DFT results

a Pourbaix diagram (r2SCAN+U, with tabulated energies of ions and oxides) predicts that Mn5Li6O12 (space group P-31m) (pH: 1) has a ΔG_pbx (pH 1, 1.23 V) of 0.40 eV per atom, a fraction of non-O, non-H atoms dissolved or released as gas at pH 1 and 1.23 V of 100 % and a PBR based on oxygen-containing solid products (pH 1, 1.23 V) of 0.0.